Computed values

SrPtCuZn (space group R3m, no. 160), neutral native strontium interstitial, supercell of 32 atoms by HSE06 → density of states N(E) averaged over approximately EF ± 0.4 eV 0.323 states/eV per atom
BiSeBr (bismuth selenobromide) (space group P3m1, no. 156) by HSE06+D3 → lattice constant a 4.136 angstrom, lattice parameter c 6.541 angstrom, mass density 6.302 g/cc, average nearest-neighbor distance 2.906 angstrom, average spacing between adjacent layers 6.541 angstrom [observed: BiSeBr (Pnma): density 6.94 g/cm³ (298 K, X-ray)]
BaMnP2O7 (space group P-1) by HSE06 → calculated bandgap energy 5.22 eV
HfPtPdCu(100) surface (space group I-4m2, no. 119), film 7.9 angstroms in thickness by PET-MAD-S 1.6 (machine-learned potential) → E_surf 2.16 J m-2
AgCu5(110) surface (space group P4/mmm, no. 123), film 3.7 angstroms in thickness by HSE06 → density of states N(E) averaged over approximately EF ± 0.2 eV 0.242 states/eV per atom
ZrIrSn (space group P-62c, no. 190), manganese-on-iridium substitution (10-fold site), 1 of 12 replaced by r²SCAN (remark: doubtful) → ΔE_sub 2.58 eV
FeCr2S4 (iron chromium sulfide) (space group C2/m, no. 12) by MACE-MPA-0 (machine-learned potential) → V/N 14.8 Å^3/atom [observed: FeCr2S4 (Fd-3m): volume 17.85 Å³/atom (diffraction)]
Rh2In2Sn(100) surface (space group P4/mbm, no. 127), film 7.1 angstroms in thickness by r²SCAN → E_surf 1.23 J m-2
TiZnIn2 (space group P4/mmm), Li substituting for Zn, 1 in 8 by HSE06 → ΔE_sub -0.52 eV
Na2LiBiO4 (space group Fmmm) by RPA@r2SCAN (remark: doubtful: the cell and its end members may not have kept one structure) → enthalpy of mixing ΔH_mix from the I4/mmm end members Li3BiO4 and Na3BiO4 16.92 meV atom⁻¹
Tl2ZrBr6 (space group R-3), Hf substituting for Zr, 1 in 4 by r2SCAN+rVV10 → calculated maximum bandgap in the neighbourhood of the Fermi energy 2.926 eV, calculated energy gap between occupied and unoccupied states 2.926 eV
RuIr3Co, (001) film, around 10 Å in thickness, indices relative to the ordered structure's axes by r²SCAN (remark: doubtful) → net magnetic moment μ 0.30 μB per atom
TaCoSi (space group Pnma, no. 62), germanium-on-silicon substitution, 1 of 8 replaced by r²SCAN → ΔE_sub 0.94 eV
Hg3Zn2Te5 (space group C2), (100) surface, 5.0 Å film by optB88-vdW → E_surf 0.37 J m-2
Hf2ZrTiS8 (space group Pm, no. 6) by r2SCAN+D3(BJ) → hole effective mass mh* harmonically averaged over directions 0.723 m0
Cu2Pd3O8 (space group Imm2, no. 44) by PBEsol → mass density 6.501 g/cc, average nearest-neighbor distance 1.952 angstrom, lattice constant a 5.571 angstrom, lattice parameter b 6.393 angstrom, lattice parameter c 8.238 angstrom, mean Cu–neighbor distance (4 nearest neighbors) 1.865 angstrom
CaGa4O7 (space group C2/c, no. 15), carbon-on-gallium substitution (site 2 of 2), 1 of 8 replaced by r²SCAN → total spin magnetic moment of the cell 1 μB, largest local spin magnetic moment μ_spin 0.141 μB
Au2Ag (space group I41/amd), neutral Au interstitial, 24-atom cell by PBEsol → density of states N(E) averaged over approximately EF ± 0.4 eV 0.285 states/eV per atom
Hf3Ti2Sb3 (space group P6_3/mcm, no. 193), neutral hafnium-on-titanium antisite defect, relative to the pure elements, supercell of 32 atoms by r²SCAN → defect formation energy 0.34 eV
MoSe3 (molybdenum triselenide) (space group Cmcm, no. 63) by BEEF-vdW → density of states N(E) averaged over approximately EF ± 0.4 eV 0.595 states/eV per atom
La6GeAs3S2 (space group P-1, no. 2), neutral native sulfur interstitial, supercell of 36 atoms by PBEsol → density of states N(E) averaged over approximately EF ± 0.4 eV 0.329 states/eV per atom
Cu4ZnAl(010) surface (space group C2/m, no. 12), film 7.0 angstroms in thickness by EV93 → work function φ 3.85 eV
Ru6GaGe (space group P-6m2) by HISS → V/N 13.3 Å^3/atom
LaCoAl(100) surface (space group Pbcm, no. 57), film 16.7 angstroms in thickness by PET-OMat-S (machine-learned potential) → E_surf 0.50 J m-2